Calculated properties

Crystal & Symmetry & System & observed & Theory & Remark & Result \\
\hline
GaAl4As5 & R3m & -1.2% uniaxial strain along [0001] & - & GFN1-xTB (tight binding) & - & E$_{strained}$ − E$_{unstrained}$ 0.937 meV per atom; uniaxial normal stress (compression negative) -1.141 GPa \\
tetragonal TaNb$_2$VO$_{10}$ & P$\bar{4}$, no. 81 & -1.2% biaxial strain in the (001) plane & - & mBJ & - & calculated min. direct gap 2.985 eV \\
tetragonal PbSi$_2$N$_4$ & I$\bar{4}$2d, no. 122 & - & - & LAK & - & calculated min. direct gap 1.477 eV \\
rocksalt NaH & - & +2% biaxial strain in the (001) plane & - & PET-OMat-S (machine-learned potential) & - & E$_{strained}$ − E$_{unstrained}$ 1.771 meV per atom; average in-plane stress (σ$_{xx}$ + σ$_{yy}$)/2 (tensile > 0) 0.950 GPa \\
MgCdTe2 & I-42d & - & - & LDA & - & mean atomic volume 32.4 A^3/atom \\
monoclinic ordered Sn$_{0.25}$Si$_{0.75}$O$_2$ & C2/m, no. 12 & - & - & r2SCAN & - & calculated min. direct gap 3.921 eV \\
hexagonal ordered Ta$_{0.2}$Nb$_{0.8}$N & P$\bar{6}$m2, no. 187 & +0.5% biaxial strain in the (0001) plane & - & PBEsol & - & strain perpendicular to the (0001) plane -0.182 % \\
rhombohedral CdRuPAs & R3m, no. 160 & - & - & PBE & - & formation energy from the elements 0.06 eV atom⁻¹ \\
α-Ca & - & - & bulk modulus 17 GPa (fcc) & r²SCAN+D4 & - & incompressibility 19 GPa \\
cubic AuZn$_3$ & Pm$\bar{3}$m, no. 221 & - & AuZn3 (Pm-3n): formation enthalpy -93.8 kJ/mol (298 K) & PW91 & - & formation energy from the elements -0.13 eV atom⁻¹ \\
tetragonal NaMnVF$_6$ & P4$_2$nm, no. 102 & +0.5% biaxial strain in the (001) plane & - & HSEsol & - & largest atomic spin magnetic moment 4.636 μ_B \\
orthorhombic ScNbO$_4$ & Cmmm, no. 65 & - & ScNbO4 (monoclinic wolframite-type, P2/c): band gap 4.8 eV (powder, UV-vis diffuse reflectance) & GW (G₀W₀@LDA) & - & calculated min. direct gap 3.621 eV \\
hexagonal ordered Hf$_{0.5}$Ti$_{0.5}$B$_2$ & P6/mmm, no. 191 & - & - & PBEsol & - & calculated band gap 0.00 eV \\
BaLi2 & P6/mmm & - & - & PBE & - & density of states within about 0.2 eV of the Fermi energy 0.736 states/eV per atom; average band velocity magnitude at E$_F$ 4.380 10⁵ m/s; direction-averaged Drude plasma frequency 3.355 eV; free-carrier plasma energy in the ab plane 3.599 eV; Drude plasma energy ħω_p along the c axis 2.803 eV; ⟨ρλ⟩ (orientational average) 21.24 10⁻¹⁶ Ω m² \\
δ′-Ti2N & I41/amd & at 2.5 GPa & - & LAK & - & density of states within about 0.2 eV of the Fermi energy 0.401 states/eV per atom \\
rocksalt MgS & - & - & formation enthalpy -347.2 kJ/mol (rocksalt, 298 K) & AM05 & - & formation energy from the elements -1.38 eV atom⁻¹ \\
YScAlN3 & Cm & +2% uniaxial strain along [010] & - & PBEsol & doubtful & average electron effective mass 0.29 m_e \\
orthorhombic CsSnBr$_2$I & Amm2, no. 38 & +1% uniaxial strain along [001] & - & PBEsol & - & longest Cs bond length in the first coordination shell 4.233 Å; mean lateral strain ε$_{lat}$ -0.335 % \\
Pb3GeSi6 & R3m & - & - & PBEsol & - & theoretical density 5.586 g/cm³; average nearest-neighbor distance ⟨d$_{NN}$⟩ 2.469 Å; cell length a 4.145 Å; lattice parameter c 51.72 Å; average of the 4 shortest interatomic distances from the Pb site 2.638 Å \\
PbSn$_3$O$_4$ & - & 2D sheet & - & PBEsol & doubtful & CBM depth below vacuum 2.87 eV \\
GaAlAs2 & P3m1 & on the lattice of GaAlP2 & - & HSE06@PBE & - & calculated band gap 1.89 eV \\
monoclinic ordered Sn$_{0.5}$Si$_{0.5}$O$_2$ & P2, no. 3 & +1.2% biaxial strain in the (100) plane & - & PBEsol & - & cell length a 5.704 Å; unit cell dimension b 5.333 Å; lattice parameter c 8.499 Å; theoretical density 4.107 g/cm³; average nearest-neighbor distance ⟨d$_{NN}$⟩ 1.721 Å; shortest Si–X distance (X in the first shell) 1.628 Å \\
ErNi4B & P6/mmm & - & - & PBE & - & formation energy from the elements -0.51 eV atom⁻¹ \\
tetragonal Ga$_4$NPAs$_2$ & I$\bar{4}$, no. 82 & -1% biaxial strain in the (001) plane & - & BLYP & - & E$_{strained}$ − E$_{unstrained}$ 1.563 meV per atom; average in-plane stress (σ$_{xx}$ + σ$_{yy}$)/2 (tensile > 0) -1.234 GPa \\
InGa5P5As & P3m1 & -1% uniaxial strain along [0001] & - & PET-MAD-S 1.6+D3(BJ) (machine-learned potential) & - & mean atomic volume 21.1 A^3/atom \\
monoclinic Mg$_6$O$_5$S & P2/m, no. 10 & -2.25% uniaxial strain along [010] & - & PBEsol & - & cell length a 5.468 Å; unit cell dimension b 3.034 Å; lattice parameter c 7.633 Å; theoretical density 3.382 g/cm³; average nearest-neighbor distance ⟨d$_{NN}$⟩ 2.121 Å; shortest Mg–X distance (X in the first shell) 2.053 Å \\
trigonal AuNiSnBi & P3m1, no. 156 & - & - & PBE & - & formation energy from the elements -0.07 eV atom⁻¹ \\
trigonal ordered Cd$_{0.25}$Zn$_{0.75}$S & P3m1, no. 156 & +3% biaxial strain in the (0001) plane & Cd0.25Zn0.75S (alloy, P63mc): band gap 3.2 eV (film, optical absorption) & PBE0@PBE & - & calculated band gap 3.30 eV \\
TiIrCo2Si4 & Pm & at 12 GPa & - & PBEsol & - & density of states within about 0.2 eV of the Fermi energy 0.665 states/eV per atom \\
TiF2Br2 & Cmmm & -0.8% biaxial strain in the (010) plane & - & PBE+D3(BJ) & - & cell length a 3.880 Å; unit cell dimension b 16.09 Å; lattice parameter c 3.875 Å; theoretical density 3.372 g/cm³; average nearest-neighbor distance ⟨d$_{NN}$⟩ 2.125 Å; shortest Ti–X distance (X in the first shell) 1.938 Å \\
monoclinic VCo$_2$NiSi$_2$ & P2$_1$/m, no. 11 & - & - & SevenNet-l3i5 (machine-learned potential) & - & mean atomic volume 11.5 A^3/atom \\
calcite-type FeCO$_3$ & - & -1.5% uniaxial strain along [1-100] & unstrained FeCO3 (R-3c): volume 9.75 Å³/atom (diffraction) & r2SCAN & - & mean atomic volume 9.5 A^3/atom \\